Calculated properties

PBEsol run on orthorhombic TiNb₂Ru₆Al₃ (001) (No. 71), slab thickness = 12.9 Å finished: near-Fermi-level density of states (DOS, window half-width ≈ 0.2 eV) = 0.468 states/eV per atom
HSE06 run on delafossite YCuO₂ (No. 166), Hf_Y, sublattice concentration 1/7 (remark: doubtful: it includes the strain energy of another functional's geometry) finished: ΔE_sub = 2.1 eV
PET-MAD-S 1.6+D3(BJ) (machine-learned potential) run on Mo4S5Se2Te (Pm) finished: mean atomic volume = 20 A^3/atom
HSE06 run on Pd₂In₃, (100) film, ~11 Å thick, outermost In replaced by Tl finished: near-Fermi-level density of states (DOS, window half-width ≈ 0.2 eV) = 0.286 states/eV per atom
HSE06 run on cubic MnCu₂In (110) (No. 225), slab thickness = 6.5 Å (remark: doubtful: it includes the strain energy of another functional's geometry) finished: surface energy γ = 1.1 J m-2
r²SCAN run on AgAlTe2 (I-42d), W substituting for Ag, 1 in 8 (remark: doubtful: a missing or small moment may come from starting with too little spin, or none) finished: ⟨dNN⟩ (dopant site, 4-fold coordination) = 2.642 angstrom
r²SCAN run on tetragonal In₄As₃Sb (No. 115), S_As (site 2 of 2), sublattice concentration 1/12 finished: unit-cell parameter a = 4.445 angstrom, c-axis length = 12.26 angstrom, ⟨dNN⟩ (dopant site, 4-fold coordination) = 2.696 angstrom, per-atom volume change ΔV/V0 = 0.170 %
PBEsol run on orthorhombic Ir₂Si (No. 62) finished: mean atomic volume = 13 A^3/atom
TASK run on monoclinic Pt₄S₅Te₃ (No. 6), sheet, 2-layer slab (remark: doubtful) finished: E_vac − EF = 4.2 eV
r²SCAN-L run on D03 triiron silicide, Na_Fe (next to 4 Fe and 4 Si), sublattice concentration 1/24 (remark: doubtful: it includes the strain energy of another functional's geometry) finished: ΔE_sub = 2.9 eV
PBEsol run on trigonal Sc₆O (No. 162), V_O×, 28-atom supercell, Sc-rich conditions finished: ΔEf = 0.0 eV
HSE06 run on orthorhombic Cd₂ZnSe₃ (No. 44), Br_Se (next to 2 Cd and 2 Zn), sublattice concentration 1/15 finished: theoretical largest gap near EF = 1.558 eV, theoretical highest occupied to lowest unoccupied eigenvalue gap = 0.000 eV [experiment: undoped Cd2ZnSe3 (alloy, P63mc): band gap = 1.99 eV (295 K, photoluminescence)]
PBEsol+D3(BJ) run on monoclinic In₃Ga₃Al₂Sb₈ (No. 8), V_Sb× (next to 4 Ga), 48-atom cell, chemical potentials of the pure elements (remark: doubtful: it includes the strain energy of another functional's geometry) finished: ΔEf = 3.1 eV
r²SCAN run on trigonal BaCu₂GeS₄ (No. 152), V_Cu×, 24 atoms/cell (remark: doubtful: the moment doesn't fit the electron count, so bands are partly filled on this k-mesh) finished: net magnetic moment of the simulation cell (spin only) = 0.750 Bohr magnetons, max. atomic spin moment ms = 0.137 Bohr magnetons
r²SCAN run on HfZrGe2As2 (P4mm), neutral Xe interstitial, 24-atom cell finished: largest displacement of a host atom = 3.353 angstrom
SevenNet-l3i5 (machine-learned potential) run on trigonal BaTiAsPO₈ (No. 143) finished: Voigt–Reuss–Hill shear modulus = 27.11 GPa, E_Hill = 66.73 GPa, maximum zone-centre vibrational frequency of the computational cell = 1070 cm⁻¹, mixing enthalpy with respect to P3̄ BaTiAs₂O₈ and P3̄ BaTiP₂O₈ = 4.255 meV atom⁻¹, Poisson's ratio (Voigt–Reuss–Hill average) = 0.231, vL (polycrystal) = 4.423 km/s